DFT results

Within PBE0@PBE, SnGeO4 (Cmmm) is found to have a theoretical smallest direct gap of 3.156 eV.

stannite Cu2CdSnSe4 (I-42m) (-2.4% biaxial strain in the (001) plane, other dimensions held) was studied in DFT-HSE06, where its theoretical smallest direct gap equals 0.711 eV. In experiments on unstrained Cu2CdSnSe4 (I-42m), the band gap is 0.89 eV.

Within DFT-HSE06, InAl3B2N6 (P3m1) is found to have a theoretical smallest direct gap of 2.151 eV.

B$_6$N$_5$P (#155) (at 2 GPa) was studied in HSE06@PBE, where its theoretical smallest direct gap equals 2.747 eV.

Within B3LYP, ordered CdS$_{0.5}$Te$_{0.5}$ (#156) (+3% biaxial strain in the (0001) plane, other dimensions held) is found to have a theoretical smallest direct gap of 1.104 eV.

Within DFT-HSE06, Be$_3$CaO$_4$ (#121) is found to have a theoretical smallest direct gap of 6.799 eV.

Within GW (G₀W₀@PBE), ordered Ge$_{0.5}$Si$_{0.5}$O$_2$ (#65) (+2% biaxial strain in the (001) plane, other dimensions held) is found to have a theoretical smallest direct gap of 4.806 eV.

CuAu-I Ga$_{0.5}$Al$_{0.5}$As was studied in DFT (LDA), where its theoretical smallest direct gap equals 1.049 eV.

Within HSEsol, a 2D slab of Bi$_2$SSe$_2$ is found to have a theoretical smallest direct gap of 1.705 eV.

Within PBE0, ordered Mg$_{0.2}$Zn$_{0.8}$S (#160) (-3.6% uniaxial strain along [11-20], other dimensions held) is found to have a theoretical smallest direct gap of 4.172 eV.

Within HSE06@PBE, InGa$_4$AlP$_6$ (#8) (+0.5% biaxial strain in the (100) plane) is found to have a theoretical smallest direct gap of 2.141 eV.

Within HSE06@PBE, ordered Mg$_{0.5}$Zn$_{0.5}$O (#156) (+2% biaxial strain in the (0001) plane) is found to have a theoretical smallest direct gap of 3.231 eV. As measured, Mg0.5Zn0.5O (alloy, P63mc) has a band gap of 4.5 eV (film).

Within DFT-PBE, ilmenite-type calcium stannate (at 3 GPa) is found to have a theoretical smallest direct gap of 3.591 eV.

Ge5SiN8 (F-43m) (+1% biaxial strain in the (111) plane) was studied in HSE06@PBE, where its theoretical smallest direct gap equals 2.885 eV.

Within HSE06@PBE, orthorhombic WSnO$_4$ (+1.2% biaxial strain in the (010) plane) is found to have a theoretical smallest direct gap of 2.443 eV. Experimentally, unstrained WSnO4 (β, cubic, P213) has a band gap of 2.6 eV.

Pb2SSe (R-3m) (started as Cm) was studied in DFT-PBEsol, where its theoretical smallest direct gap equals 0.315 eV. In experiments on PbS0.5Se0.5 (alloy, Fm-3m), the band gap is 0.33 eV (300 K).